Computed values

We ran LDA on α-Ga<sub>2</sub>O<sub>3</sub> (uniaxial [0001] strain of -1%) and found that its hole mass (harmonic mean over directions) is 1.385 m_e.
We ran PBE on ferroelectric LiNbO<sub>3</sub> (uniaxial [0001] strain of +1.2%) and found that its lattice constant a is 5.171 Å, its lattice constant c is 14.17 Å, its density is 4.489 g/cm³, its mean distance to the nearest neighbour is 1.923 Å, its shortest distance from Li to its first shell of neighbours is 2.082 Å and its longest distance from Li to its first shell of neighbours is 2.268 Å. Experimentally, unstrained LiNbO3 (hexagonal, R3c) has a = 5.147, c = 13.862 Å. Experimentally, unstrained LiNbO3 (trigonal, R3c) has a density of 4.64 g/cm³ (X-ray density).
We ran GFN1-xTB (tight binding) on PbSi<sub>4</sub>C<sub>2</sub>Ge<sub>3</sub> (R3m, No. 160) and found that its calculated band gap is 0.0 eV.
We ran r²SCAN on h-WO<sub>3</sub> (P6/mmm, No. 191) and found that its calculated smallest direct gap is 1.380 eV. When WO3 (P21/c) is measured, the smallest direct gap is 3.5 eV (direct optical gap, photoelectrochemical).
We ran PBEsol on Au<sub>4</sub>InAg (R3, No. 146) and found that its volume is 17 Å³/atom.
We ran HSE06@PBE on LiGaO<sub>2</sub> (P4/mmm, No. 123) (uniaxial [001] strain of -1.6%) and found that its calculated band gap is 3.5 eV. In experiments on unstrained LiGaO2 (Pna21), the band gap is 5.2 eV.
When IrSnO4 (Cmmm) (+3% biaxial strain in the (100) plane, other dimensions held) is calculated with PBE, the mean distance to the nearest neighbour is 2.050 Å, the shortest distance from Ir to its first shell of neighbours is 2.019 Å and the longest distance from Ir to its first shell of neighbours is 2.067 Å.
When wurtzite BN (-1.5% (0001) biaxial strain) is calculated with PET-OMat-S (machine-learned potential), the volume is 6 Å³/atom. As measured, unstrained BN (F-43m) has a volume of 5.91 Å³/atom (diffraction).
We ran MACE-MPA-0 (machine-learned potential) on Fe2Pd (I4/mmm) and found that its volume is 13 Å³/atom.
When Pb<sub>6</sub>S<sub>5</sub>Se (P-3m1, No. 164) is calculated with PET-OMat-S (machine-learned potential), the shear modulus (Hill average) is 25.76 GPa, the Young's modulus (Hill average) is 65.56 GPa, the elastic constant C11 is 80.30 GPa, the elastic constant C12 is 25.42 GPa, the elastic constant C13 is 38.03 GPa and the elastic constant C33 is 68.96 GPa.
We ran PBE on SnC (P6<sub>3</sub>/mmc, No. 194) (remark: doubtful) and found that its density of states within about 0.2 eV of the Fermi level is 0.074 states/eV per atom.
We ran PET-OMat-S (machine-learned potential) on HfMn<sub>3</sub>Fe<sub>3</sub>Ge<sub>6</sub> (P2, No. 3) (uniaxial [100] strain of -2%) and found that its volume is 14 Å³/atom.
When K<sub>2</sub>Mn<sub>2</sub>Sb<sub>2</sub>O<sub>7</sub> (P-3m1, No. 164) is calculated with PBE+U, the magnetic moment is 0.6 μB/atom.
We ran PBE on Mg<sub>2</sub>SbBr (R-3m, No. 166) and found that its volume is 27 Å³/atom.
We ran HSE06 on Ti<sub>2</sub>SiGeO<sub>8</sub> (Immm, No. 71) (+1.5% (001) biaxial strain) and found that its calculated band gap is 2.8 eV.
When WHfSi<sub>2</sub> (P-6m2, No. 187) is calculated with PBE, the bulk modulus is 157 GPa.
When NaAgO (I4/mmm, No. 139) (starting from the I4/mmm structure) is calculated with HSE06@PBE, the calculated smallest direct gap is 2.577 eV.
We ran LDA on V2PBr (Amm2) (at 10 GPa) and found that its calculated band gap is 0.0 eV.
When Ge<sub>2</sub>Bi<sub>2</sub>Te<sub>5</sub> (R3m, No. 160) is calculated with PBEsol0 (remark: doubtful: the step to a band edge, which was taken from another method's bands, may not hold here), the calculated band gap is 0.8 eV.
We ran PBEsol on In<sub>2</sub>GaAlP<sub>4</sub> (Cm, No. 8) (remark: doubtful) and found that its static dielectric constant is 13.
We ran PET-MAD-S 1.6 (machine-learned potential) on Ga<sub>2</sub>PSb (P3m1, No. 156) (constrained to the Al<sub>2</sub>PSb lattice) and found that its lowest optical phonon at the zone centre (negative if imaginary) is 61.41 cm⁻¹.
We ran PBEsol on BaTiPt<sub>4</sub> (F-43m, No. 216) and found that its density is 14.43 g/cm³, its mean distance to the nearest neighbour is 2.846 Å, its lattice constant a is 7.632 Å and its mean distance from the Ti site to its 16 nearest neighbours is 3.198 Å.
When TaCoIr (Imma, No. 74) is calculated with AM05, the magnetic moment is 0.2 μB/atom.
When InGaS<sub>2</sub> (P-6m2, No. 187) is calculated with optB86b-vdW, the formation energy is -0.7 eV/atom.
When MgCd4Te5 (Imm2) is calculated with LDA, the hole mass (harmonic mean over directions) is 0.159 m_e.
When γ-GaSe (R3m, No. 160) (-1.6% (0001) biaxial strain) is calculated with PBE+D3(BJ), the lattice constant a is 3.719 Å, the lattice constant c is 24.04 Å, the density is 5.144 g/cm³, the mean distance to the nearest neighbour is 2.457 Å, the shortest distance from Se to its first shell of neighbours is 2.466 Å and the longest distance from Se to its first shell of neighbours is 2.467 Å. In the lab, unstrained GaSe (phase not stated) shows a density of 5.03 g/cm³ (298 K). In the lab, unstrained GaSe (γ, R3m) shows a = 3.747, c = 23.91 Å.
When NaLaVO<sub>4</sub> (I4mm, No. 107) is calculated with PBE, the volume is 13 Å³/atom.
We ran PBEsol on SiSe<sub>2</sub> (C2, No. 5) and found that its shortest distance from Si to its first shell of neighbours is 2.274 Å and its longest distance from Si to its first shell of neighbours is 2.324 Å.
When Hf<sub>4</sub>Si<sub>3</sub>Ge (Cmmm, No. 65) (constrained to the Ti<sub>4</sub>Si<sub>3</sub>Ge lattice) is calculated with LAK, the density of states within about 0.2 eV of the Fermi level is 0.304 states/eV per atom.
When VC (Fm-3m, No. 225) (constrained to the TiC lattice) is calculated with PBEsol (remark: without LO-TO splitting), the highest zone-center phonon is 432 cm-1.
When TaPtSe2Te2 (Pm) is calculated with PBE (remark: doubtful: it includes the strain energy of another functional's geometry), the formation energy is -0.3 eV/atom.
We ran LDA on InGa3N4 (Cm) (-3% biaxial strain in the (100) plane) and found that its calculated band gap is 1.1 eV. In experiments on InGa3N4 (alloy, P63mc), the band gap is 2.55 eV (film, 105 nm, 295 K, optical transmission).